We ran r2SCAN on ZnCo2S4 in Fd-3m and found that its calculated least direct gap is 1.21 eV. We ran r2SCAN on CaCuN in P42/mmc and found that its calculated least direct gap is 0.51 eV. We ran r²SCAN+U on orthorhombic zinc iron aluminum oxide ZnFeAlO₄ in Imma and found that its calculated least direct gap is 2.04 eV. When rhombohedral CuAlP₂S₆ in R3 is calculated with r²SCAN+rVV10, the calculated least direct gap is 2.55 eV. We ran r²SCAN+rVV10 on rhombohedral indium niobium oxide InNbO₃ in R3̄ and found that its calculated least direct gap is 1.17 eV. When orthorhombic barium gadolinium iron oxide BaGdFe₂O₅ in Pmma is calculated with r²SCAN+U, the calculated least direct gap is 1.39 eV. We ran r2SCAN on monoclinic Mg₂V₂O₇ (magnesium pyrovanadate) in C2/c and found that its calculated least direct gap is 3.62 eV. We ran r2SCAN on omeiite (OsAs₂) in Pnnm and found that its calculated least direct gap is 1.06 eV and its calculated band gap with spin-orbit coupling is 0.77 eV. In experiments on it, the optical gap is 0.9 eV (at 300 K, by optical reflection, on a polycrystal). We ran r2SCAN on orthorhombic magnesium niobium oxide Mg₃Nb₂O₈ in Cmce and found that its calculated least direct gap is 5.07 eV. When trigonal Sr₂Zn₂O₂SeS in P3m1 is calculated with r2SCAN, the calculated least direct gap is 2.54 eV. We ran r²SCAN+rVV10 on orthorhombic potassium copper niobium selenide K₂CuNbSe₄ in Fddd and found that its calculated least direct gap is 2.03 eV. We ran r2SCAN on cubic Ca₄P₆N₁₂S in I4̄3m and found that its calculated least direct gap is 5.08 eV. When tetragonal Y₂Ti₂O₅Se₂ in I4/mmm is calculated with r2SCAN, the calculated least direct gap is 0.56 eV. We ran r2SCAN on orthorhombic InAsO₄ (indium orthoarsenate) in Pnma and found that its calculated least direct gap is 3.03 eV. When monoclinic barium magnesium phosphide Ba₂Mg₂P₃ in C2/m is calculated with r²SCAN+rVV10, the calculated least direct gap is 0.61 eV. We ran r2SCAN on monoclinic Ag₂Mo₃Te₃O₁₆ in C2 and found that its calculated least direct gap is 2.26 eV and its calculated band gap with spin-orbit coupling is 2.12 eV. In experiments on Ag2Mo3Te3O16 (C2), the band gap is 2.85 eV.